With PBEsol, we obtain for Ca2Mg2HfScGe4 in Amm2, orthorhombic ((001) in-plane biaxial strain of -1.6%) a unit-cell parameter a of 4.030 angstrom, a b lattice parameter of 10.09 angstrom, a cell length c of 9.869 angstrom, a crystal density of 5.321 g/cm^3, a mean NN distance of 2.697 angstrom and a shortest Ge–neighbor distance in the first coordination shell of 2.426 angstrom. With PBE, we obtain for aluminum antimonate in P3_121, trigonal (pressure: 3 GPa) a unit-cell parameter a of 5.073 angstrom, a cell length c of 11.76 angstrom, a crystal density of 4.042 g/cm^3, a mean NN distance of 1.784 angstrom, a shortest Sb–neighbor distance in the first coordination shell of 1.885 angstrom and a maximum distance from Sb to its first-shell neighbors of 1.895 angstrom. Calculations on YSc2In2N5 in R3m (-1% biaxial strain in the (0001) plane) with PBEsol yield a unit-cell parameter a of 3.261 angstrom, a cell length c of 39.64 angstrom, a crystal density of 6.527 g/cm^3, a mean NN distance of 2.278 angstrom, a shortest Sc–neighbor distance in the first coordination shell of 2.238 angstrom and a maximum distance from Sc to its first-shell neighbors of 2.286 angstrom. Calculations on ferroelectric lithium niobate in R3c, rhombohedral (uniaxial [1-100] strain of -2%) with r²SCAN yield a unit-cell parameter a of 5.067 angstrom, a cell length c of 13.95 angstrom, a crystal density of 4.692 g/cm^3, a mean NN distance of 1.903 angstrom, a shortest O–neighbor distance in the first coordination shell of 1.867 angstrom and a maximum distance from O to its first-shell neighbors of 2.267 angstrom. In experiments on unstrained LiNbO3 (R3c), a = 5.148, c = 13.863 Å (hexagonal axes) and the density is 4.64 g/cm³ (298 K). With PBEsol, we obtain for vanadium pentoxide in I4/mmm, tetragonal (pressure: 12 GPa) a unit-cell parameter a of 4.896 angstrom, a cell length c of 8.191 angstrom, a crystal density of 3.076 g/cm^3, a mean NN distance of 1.736 angstrom, a shortest V–neighbor distance in the first coordination shell of 1.694 angstrom and a maximum distance from V to its first-shell neighbors of 1.767 angstrom. In experiments on V2O5 (orthorhombic, Pmmn) at ambient pressure, the density is 3.35 g/cm³ (theoretical density). With PBE, we obtain for CdZnSeTe in Pmm2, orthorhombic ((100) in-plane biaxial strain of -2.4%) a unit-cell parameter a of 4.432 angstrom, a b lattice parameter of 4.282 angstrom, a cell length c of 6.069 angstrom, a crystal density of 5.542 g/cm^3, a mean NN distance of 2.593 angstrom and a shortest Zn–neighbor distance in the first coordination shell of 2.542 angstrom. With PBE, we obtain for PbZrS3 in Pnma, orthorhombic ((010) in-plane biaxial strain of -2.4%) a unit-cell parameter a of 9.104 angstrom, a b lattice parameter of 3.848 angstrom, a cell length c of 13.74 angstrom, a crystal density of 5.446 g/cm^3, a mean NN distance of 2.587 angstrom and a shortest S–neighbor distance in the first coordination shell of 2.507 angstrom. Experiment gives PbZrS3 (Pnma) a = 9.013, b = 3.766, c = 13.924 Å (diffraction, on the paper's own axes). Calculations on AuAg7InSn in Pm, monoclinic (uniaxial [001] strain of -0.8%) with r²SCAN yield a unit-cell parameter a of 5.102 angstrom, a b lattice parameter of 3.165 angstrom, a cell length c of 11.77 angstrom, a crystal density of 10.43 g/cm^3, a mean NN distance of 2.872 angstrom and a shortest In–neighbor distance in the first coordination shell of 2.975 angstrom.